r²SCAN+SOC gives the (10-10) surface of MgAu2Ga in P63/mmc (7.6 Å film) (remark: doubtful) an electronic density of states near the Fermi level (within about 0.2 eV) of 0.326 states/eV per atom.
HSE predicts that the (001) surface of Nb8V2Mo in C2/m (10.6 Å film) has a work function φ of 3.85 eV.
r²SCAN+rVV10 gives Os substituting for Fe (next to 3 Co, 7 Fe and 4 Ga) in Fe4CoGa2 in R-3m (1 in 16) (remark: doubtful: it includes the strain energy of another functional's geometry) a ΔE_sub of 0.35 eV.
GGA-PBEsol predicts that In substituting for W (site 2 of 2) in monoclinic WO3 in P21/c (1 in 8) has a ΔE_sub of 9.04 eV.
r²SCAN+rVV10 gives the PtNiO3(11-20) surface in R-3, #148 (10.3 Å film) (remark: not the ground state; doubtful: the run may have ended in a false, metastable or unconverged electronic or spin state) a maximum atom-resolved spin moment of 1.617 μ_B.
GGA-PBEsol predicts that the In4Pd4Mg5(101) surface in I4/m, #87 (9.9 Å film) has a computed E_g of 0.00 eV.
PET-OMAD-S (machine-learned potential) gives AgSbS2 in Pnma, #62 a cell volume per atom of 22.8 Å³/atom. Measurements on AgSbS2 (C2/c) find a volume of 23.17 Å³/atom (diffraction).
MS-B86bl predicts that the (100) surface of Ru3Ir in Pmmn (6.4 Å film) has a work function φ of 5.13 eV.
GGA-PBEsol predicts that Al2Ir3Mn in P4/mmm, #123 has an electronic density of states near the Fermi level (within about 0.4 eV) of 0.419 states/eV per atom and a maximum atom-resolved spin moment of 3.386 μ_B.
HSE12s predicts that the (001) surface of Pt6Ni5P in Immm (11.5 Å film) has a net magnetic moment μ of 0.72 μ_B/atom.
r²SCAN+D3(BJ)-ATM gives the Ti4C2SSe(11-20) surface in P-6m2, #187 (4.8 Å film) a surface energy per unit area of 2.40 J/m2.
HSE predicts that a thin (11-20)-oriented layer of TiNaS2 (about 10 Å thick, with Ag for the outermost Na) has a computed E_g of 0.00 eV.
TM predicts that the (110) surface of SrAgBi in F-43m (12.5 Å film) (remark: doubtful: it includes the strain energy of another functional's geometry) has a surface energy per unit area of 0.68 J/m2.
GGA-PBEsol gives Pd5Zn6 in C2/m (remark: doubtful: it relaxed to a cell whose proportions differ from the given one's by over 8%) a formation energy from the elements of -0.49 eV atom⁻¹.
GGA-PBEsol gives a neutral Cl vacancy in Cs2NaYCl6 in Fm-3m (30-atom cell) a mean radial displacement of the defect's first coordination shell (positive outward) of -0.097 angstrom and a maximum change in position of a host atom of 0.138 angstrom.
GGA-PBEsol gives AuCuAg7 in Cm, #8 a longitudinal wave speed c_L in a polycrystal of 3.830 km s⁻¹, a transverse acoustic velocity v_T in polycrystalline form of 1.664 km s⁻¹ and an elastic Debye temperature θ_D of 221.4 K.